When GaAl6NSb6 (space group Cm) is calculated with r2SCAN, the volume per atom is 25.7 A^3/atom.

We ran PET-OMat-S+D3(BJ) (machine-learned potential) on C10H6N2O4 (space group P-1) (at 1.5 GPa) and found that its volume per atom is 9.0 A^3/atom. In the lab, C10H6N2O4 (P-1) at ambient pressure shows a volume of 10.78 Å³/atom (diffraction).

When Ag$_{5}$Li$_{3}$ (space group P4/mmm, no. 123) (at 6 GPa) is calculated with PBEsol, the volume per atom is 15.2 A^3/atom.

We ran PBEsol on TiCrIrZn (space group F-43m) and found that its volume per atom is 13.8 A^3/atom.

We ran r2SCAN+rVV10 on MnTe2 (space group Cmce) and found that its volume per atom is 26.9 A^3/atom. In experiments on MnTe2 (Pa-3), the volume is 27.89 Å³/atom (diffraction).

When Fe2PtAl3 (space group P4/mmm) is calculated with PET-OMat-S (machine-learned potential), the volume per atom is 12.7 A^3/atom.

When Al5P2Sb3 (space group Imm2) is calculated with PBEsol, the volume per atom is 25.4 A^3/atom.

When WMnFeGa (space group F-43m) is calculated with r2SCAN, the volume per atom is 12.4 A^3/atom.

When Y3ScBi4O12 (space group Pm) is calculated with HSE06, the volume per atom is 15.2 A^3/atom.

We ran PBEsol on MnPd$_{7}$ (space group R$\bar{3}$m, no. 166) and found that its volume per atom is 14.5 A^3/atom.

When ZrTiN$_{2}$ (space group C2, no. 5) (biaxially strained by -1.5% in the (010) plane) is calculated with r2SCAN, the volume per atom is 10.6 A^3/atom.

When CaAuAs (space group P$\bar{6}$m2, no. 187) is calculated with PET-OMAD-S (machine-learned potential), the volume per atom is 22.1 A^3/atom.

We ran MACE-MPA-0 (machine-learned potential) on Zr$_{6}$GeBi$_{2}$ (space group P$\bar{6}$2m, no. 189) (P$\bar{6}$2m ordered phase, 42% dissimilar pairs) and found that its volume per atom is 22.6 A^3/atom.

We ran r2SCAN on CsK$_{3}$S$_{2}$ (space group I$\bar{4}$2d, no. 122) and found that its volume per atom is 36.9 A^3/atom.

We ran r2SCAN on C$_{12}$H$_{30}$I$_{4}$N$_{2}$ (space group C2/m, no. 12) (at 1.5 GPa) and found that its volume per atom is 10.3 A^3/atom. Experiment gives C12H30I4N2 (C2/m) at ambient pressure a volume of 11.72 Å³/atom (295 K, diffraction).

When GaAlNBi (space group Pmn2$_{1}$, no. 31) is calculated with optB88-vdW, the volume per atom is 20.8 A^3/atom.

We ran PET-OMat-S (machine-learned potential) on Zr$_{4}$PdSi$_{4}$ (space group C2/m, no. 12) and found that its volume per atom is 17.4 A^3/atom.

We ran PET-OMat-S (machine-learned potential) on InBSbAs (space group Pmm2) and found that its volume per atom is 23.5 A^3/atom.

When Co$_{2}$Ag$_{2}$Ir$_{3}$ (space group Cm, no. 8) is calculated with r2SCAN (remark: doubtful), the volume per atom is 14.5 A^3/atom.

When C$_{6}$H$_{10}$Cl$_{4}$N$_{4}$Pt (space group P$\bar{1}$, no. 2) (at 2 GPa) is calculated with rVV10, the volume per atom is 11.2 A^3/atom. In the lab, C6H10Cl4N4Pt (P-1) at ambient pressure shows a volume of 12.15 Å³/atom (293 K, diffraction).

We ran PBEsol on Cd$_{2}$Pb$_{3}$Sn$_{3}$S$_{8}$ (space group Pmm2, no. 25) (uniaxial strain ε = +0.5% along [100]) and found that its volume per atom is 23.4 A^3/atom.

We ran PET-OMat-S (machine-learned potential) on TiV2NiSi2 (space group R-3m) (-4.5% biaxial strain in the (0001) plane) and found that its volume per atom is 14.9 A^3/atom.

We ran MACE-MPA-0 (machine-learned potential) on Nb$_{2}$MnIn (space group P4/mmm, no. 123) (biaxially strained by -1% in the (001) plane) and found that its volume per atom is 17.3 A^3/atom.

When rock-salt GaN (space group Fm$\bar{3}$m, no. 225) is calculated with LDA, the volume per atom is 9.2 A^3/atom. Experiment gives GaN (P63mc) a volume of 11.52 Å³/atom (diffraction).